* SnCuPdHf (F-43m): RPA@r2SCAN ΔE_f -0.47 eV per atom
* In4AsP2Te (Cmmm): r2SCAN+SOC density of states within about 0.2 eV of the Fermi energy 0.315 states/eV per atom
* Zr4SeS (P-6m2): SOGGA ΔE_f -1.05 eV per atom
* FeInBr6 (P-1): r2SCANh magnetic moment per atom 0.00 μB per atom
* FeCsF6 (R-3m): GGA-PBEsol modulus of rigidity (Hill average) 5.24 GPa, polycrystalline Young's modulus (Hill) 13.88 GPa, stiffness matrix element C11 22.85 GPa, stiffness matrix element C12 9.63 GPa, stiffness matrix element C13 5.88 GPa, stiffness matrix element C33 30.35 GPa
* Y4CSeS2 (P2/m): r²SCAN λ_e-ph 0.352, mean free path of electrons at room temperature 7.372 nm
* CoV (Pm-3m): HSEsol volume per atom 11.9 Å3/atom
* CuNiMg2 (Fm-3m): LDA density of states within about 0.2 eV of the Fermi energy 0.401 states/eV per atom, average electron speed at the Fermi level 8.169 10⁵ m/s
* Ru2GeAl (P4/mmm), lattice fixed to that of Ru2GeSn: LDA density of states within about 0.2 eV of the Fermi energy 0.629 states/eV per atom, average electron speed at the Fermi level 4.138 10⁵ m/s
* rhombohedral AlBiO3: GGA-PBEsol ΔE_f -2.21 eV per atom
* CuCsO (Cmcm): HSE ΔE_f -1.01 eV per atom
* IrBaSiO6 (P312), +1% axial strain in the [11-20] direction: optB86b-vdW density of states within about 0.2 eV of the Fermi energy 0.646 states/eV per atom, spin polarisation of the electronic states near the Fermi level 28.16 %, largest local spin magnetic moment μ_spin 0.772 μB
* In2AgPSe2 (I-4m2): TPSS volume per atom 27.9 Å3/atom
* Be2SSe (I-42d), under an applied pressure of 8 GPa: HISS theoretical minimum direct band gap 3.958 eV
* Ca3BaTe4 (P4/mmm): r²SCAN electron effective mass 0.38 mₑ
* Al4GaP5 (I-4), -1.6% (001) biaxial strain: BEEF-vdW strain-induced change in total energy 4.590 meV per atom, mean in-plane stress σ_∥ (positive = tensile) -2.213 GPa
* GaBa3O4F (I4/mcm): GGA-PBEsol static dielectric constant 25.9
* MnCo2Ge (Fm-3m), at 2.5 GPa: HSE theoretical band gap E_g 0.00 eV; vs experiment: MnCo2Ge (L21 Heusler, Fm-3m) at ambient pressure: band gap = 0 eV (metallic, no gap)
* Pt2LaGe2 (I4/mmm): HSE lowest optical-branch frequency at the BZ center (negative for an imaginary mode) -48.24 cm^-1
* YHBr2 (P63/mmc): PET-MAD-S 1.6+D3(BJ) (machine-learned potential) ΔE_f -1.92 eV per atom
* CoRuTa (P63/mmc): r²SCAN density of states within about 0.2 eV of the Fermi energy 0.597 states/eV per atom
* AlGa2Y2N5 (R3m): r2SCAN+D3(BJ) volume per atom 13.6 Å3/atom
* ScY2MgN (P4/mmm): PET-OMAD-S (machine-learned potential) ΔE_f -0.86 eV per atom
* Ar (P63/mmc), under an applied pressure of 3 GPa: rVV10 (remark: without LO-TO splitting) top zone-centre optical mode 156 cm^-1